DFT results

MgCaC$_{2}$N$_{4}$ (space group P2/m); r2SCANh (remark: doubtful: it includes the strain energy of another functional's geometry); E$_{mix}$ (ref. MgCN$_{2}$ and CaCN$_{2}$, both R-3m): 31.16 meV per atom
Ga4AlN5 (space group I-4); PBEsol; lowest q = 0 optical phonon frequency ν$_{opt}$ (minus sign if imaginary): 191.5 1/cm; mean clamped-ion dielectric constant: 5.637; zero-frequency electronic refractive index (directional average): 2.374; linear birefringence (e-ray index minus o-ray index): -0.002; vs expt.: Al0.2Ga0.8N (alloy, P63mc): electronic permittivity = 4.77 (film, in the basal plane, room-temperature infrared reflectance fit)
BeSnP2 (space group I-42d); PBEsol; theoretical lowest direct bandgap: 0.965 eV
rhombohedral KCe₂FeO₆ (space group R3̄, No. 148); r2SCAN; lowest q = 0 optical phonon frequency ν$_{opt}$ (minus sign if imaginary): 78.05 1/cm
GaAsO$_{3}$ (space group R3m); r2SCAN; lowest q = 0 optical phonon frequency ν$_{opt}$ (minus sign if imaginary): 216.5 1/cm; mean clamped-ion dielectric constant: 3.830; zero-frequency electronic refractive index (directional average): 1.957; linear birefringence (e-ray index minus o-ray index): -0.057
CuZr$_{4}$Hf (space group P4/mmm); optB88-vdW; density of states N(E) averaged over approximately E$_{F}$ ± 0.2 eV: 1.222 states/eV per atom
RhMo (space group P4/mmm); SCAN; density of states N(E) averaged over approximately E$_{F}$ ± 0.2 eV: 0.468 states/eV per atom; average Fermi velocity: 7.728 10⁵ m/s
Fr$_{5}$HBr$_{4}$ (space group I4/m); LAK; theoretical lowest direct bandgap: 3.112 eV
LiAg2Al3O6 (space group C2/m), on the lattice of LiAg2Ga3O6; r2SCAN; average nearest-neighbor distance: 1.984 angstrom; Al-site bond length averaged over the 6 nearest neighbours: 1.970 angstrom
Al$_{8}$P$_{4}$As$_{3}$Sb (space group P3m1); SevenNet-0 (machine-learned potential); volume per atom: 22.8 Å3/atom
Hg$_{4}$MgSeTe$_{4}$ (space group Imm2), under an applied pressure of 1 GPa; PET-OMAD-S (machine-learned potential) (remark: without LO-TO splitting); highest phonon wavenumber at q = 0 (without LO–TO splitting): 277 1/cm
PbZnAg$_{2}$S$_{4}$ (space group I-4); MS0 (remark: doubtful: it includes the strain energy of another functional's geometry); ΔE$_{f}$: -0.26 eV atom⁻¹